ThOF2 (thorium oxyfluoride) in P6_3/mmc by HSE06 → calculated band gap 7.2 eV
BeB11C3 in Cm by r²SCAN → largest atomic moment 0.22 μB, magnetisation 0.00 T, lead of parallel spins over the best other order -54.7 meV per magnetic atom
Rb3AlAs2 in Ibam by r2SCAN+rVV10 → density 3.57 g/cm³, energy above competing phases 10 meV/atom, cohesive energy 2.70 eV/atom
Sr2InTaO6 in Fm-3m by HSE06 → volume 14 Å³ per atom; vs experimental value: volume 13.84 Å³/atom (diffraction)